First-principles data

According to DFT-PBEsol, Ca₂SrTe₃ (C2/m, no. 12) (C2/m ordering) (remark: doubtful) has a conduction-band effective mass of 0.34 mₑ.
At the HSE12s level, Sn₂Cu₂Y (P4/nmm, no. 129) (+1% biaxial strain parallel to (001)) shows a strain energy per atom of 1.561 meV/atom and an average in-plane stress (σ_xx + σ_yy)/2 (tensile > 0) of 1.199 GPa.
At the DFT-PBEsol level, SnPb₂HgS₄ (Cmmm, no. 65) shows an enthalpy of formation of -0.4 eV atom⁻¹.
At the TASK level, GdSF (P4/nmm, no. 129) shows a net spin moment of 2.3 Bohr magnetons per atom.
According to PET-MAD-S 1.6 (machine-learned potential), cubic CsPbBr3 (Pm-3m) (+0.5% uniaxial strain along [110]) has a cell volume per atom of 42 Å³ per atom. Measurements on unstrained CsPbBr3 (Pm-3m) find a volume of 40.45 Å³/atom (diffraction).
At the DFT-PBEsol level, Y3Sc2SiTe5 (C2/m) shows a calculated bandgap energy of 0.0 eV.
According to DFT (r2SCAN), Mn2Co2Al7 (C2/m) (-1% biaxial strain in the (001) plane) has a density of states within about 0.4 eV of the Fermi energy of 0.375 states/eV per atom, a spin polarization near the Fermi level of -19.25 %, a maximum local spin moment of 2.594 μB, a strain energy per atom of 2.473 meV/atom and an average in-plane stress (σ_xx + σ_yy)/2 (tensile > 0) of -2.866 GPa.
According to PBEsol+D3, C₂₀H₁₀N₂ (P1̄, no. 2) (at 3 GPa) has a calculated direct band gap of 0.473 eV.
According to DFT (LDA), PtWS₃Te (P3m1, no. 156) has a calculated bandgap energy of 0.0 eV.
According to PBEsol+DMFT, Mg5MnPt6 (Immm) (remark: not the ground state) has a calculated bandgap energy of 0.0 eV.
According to DFT (r2SCAN), FeCs₂BrF₆ (I4/mmm, no. 139) ([110] axis strained uniaxially by +1.2%) has a cell volume per atom of 20 Å³ per atom.
According to DFT (r2SCAN), scheelite-type CaMoO4 (I41/a) (+1.6% biaxial strain in the (100) plane) has a cell volume per atom of 13 Å³ per atom. When unstrained CaMoO4 (I41/a) is measured, the volume is 12.99 Å³/atom (298 K, diffraction).